Simulation summary

With DFT-LDA, we obtain for H4SnNCl3 (R3) (under an applied pressure of 1.5 GPa) an average volume per atom of 16.6 Å^3/atom.

Calculations on BaGeP2 (I-42d) with DFT-LDA yield an average volume per atom of 24.8 Å^3/atom.

Calculations on Ti2MgCaO6 (R3) with HSE06 hybrid DFT yield an electron band mass of 3.31 mₑ.

Calculations on La2SeSF2 (Imm2) with DFT (PBEsol) yield a highest phonon frequency at q = 0 for the cell used in the calculation of 355.7 cm^-1 and an energy of mixing ΔE_mix (reference states: LaSF and LaSeF, both in space group P-6m2) of 6.677 meV atom⁻¹.

Calculations on Al3P2As (I-4m2) with WC yield a calculated smallest direct gap of 1.756 eV.

Calculations on Cu3KCs2As2 (R-3m) with r2SCAN meta-GGA yield a ΔEf of -0.32 eV/atom.

With HISS, we obtain for NbTaSi4 (Cm) a calculated energy gap of 0.00 eV.

With PET-OMat-S+D3(BJ) (machine-learned potential), we obtain for YMgNS (P4/mmm) a ΔEf of -1.55 eV/atom.

With HSE06 hybrid DFT, we obtain for AlMgPt6 (Fm-3m) an average volume per atom of 14.8 Å^3/atom.

With rSCAN, we obtain for W3Pd (Pm-3n) an average volume per atom of 15.6 Å^3/atom.

With MACE-MPA-0 (machine-learned potential), we obtain for CsNa2P (R3m) (remark: without LO-TO splitting) a highest Γ-point phonon frequency of 239 cm^-1.

With HSE06 hybrid DFT, we obtain for HgCu2SiSe2S2 (Fmm2) a calculated energy gap of 1.36 eV.

Calculations on CuV2S4 (Imm2) (under an applied pressure of 10 GPa) with r²SCAN+D3(BJ)-ATM yield an electronic density of states near the Fermi level (within about 0.2 eV) of 0.572 states/eV per atom.

With SevenNet-0 (machine-learned potential), we obtain for TaW3 (Pmm2) an average volume per atom of 16.8 Å^3/atom.

Calculations on ZrSc2MgO6 (R3) with DFT (PBEsol) yield a ΔEf of -3.38 eV/atom.

Calculations on ZnRhSc2 (Fm-3m) with LAK (remark: doubtful: it includes the strain energy of another functional's geometry) yield a ΔEf of -0.68 eV/atom.

With revTPSS, we obtain for Ca2LiNTe (P4/mmm) a hole effective mass (harmonic mean over directions) of 0.343 mₑ.

When FeGa (R-3m) is measured, the volume is 13.33 Å³/atom (diffraction). With DFT (PBEsol), we obtain for FeGa (Pm-3m) an average volume per atom of 11.6 Å^3/atom.

Calculations on Pt5Al (P-62m) (on the lattice of Pt5In) with HSE06 hybrid DFT yield a calculated energy gap of 0.00 eV.

With PET-MAD-S 1.6 (machine-learned potential), we obtain for HgCd3Te4 (R3m) (under an applied pressure of 1 GPa) a lowest zone-center optical phonon frequency (negative if imaginary) of 14.76 cm^-1.

With r2SCAN meta-GGA, we obtain for gallium niobate (GaNbO4) (F-43m) (remark: doubtful) an electron band mass of 0.83 mₑ.

Calculations on FeLaC (P4/nmm) with HSEsol yield a calculated energy gap of 0.00 eV.

With r²SCAN-L, we obtain for SnZnAg2Ba (Imm2) (remark: doubtful: it includes the strain energy of another functional's geometry) a ΔEf of -0.31 eV/atom.

With r2SCAN meta-GGA, we obtain for Zn2SrF6 (P-31m) (uniaxially strained by +2% along [1-100], zero transverse strain) an energy difference ΔE with respect to the unstrained lattice of 2.026 meV atom⁻¹ and a uniaxial tensile stress (negative in compression) of 2.273 GPa.

Calculations on TiWTa2 (F-43m) with EAM (force field) yield an average volume per atom of 17.2 Å^3/atom.

With TM, we obtain for Sn5Si2C (P3m1) an average volume per atom of 25.4 Å^3/atom.

With DFT-LDA, we obtain for Cu4ZrCd (F-43m) an electronic density of states near the Fermi level (within about 0.2 eV) of 0.229 states/eV per atom.

With HSE06 hybrid DFT, we obtain for Au3BaGe (I4mm) an electronic density of states near the Fermi level (within about 0.2 eV) of 0.354 states/eV per atom.

With HSE06 hybrid DFT, we obtain for NaCsSeF6 (P312) (under biaxial strain of -1% in the (0001) plane) a calculated energy gap of 5.83 eV.

When unstrained HfO2 (phase not stated) is measured, the band gap is 5.8 eV (approximate). With HSE06 hybrid DFT, we obtain for ferroelectric orthorhombic hafnia (uniaxially strained by -3% along [010], zero transverse strain) a calculated energy gap of 6.12 eV.

With PET-MAD-S 1.6 (machine-learned potential), we obtain for NbV2Si6 (C222) (remark: without LO-TO splitting) a highest Γ-point phonon frequency of 438 cm^-1.

Calculations on TaScMg2O6 (R3) (under biaxial strain of +0.75% in the (0001) plane) with r²SCAN+rVV10 yield an average volume per atom of 11.0 Å^3/atom.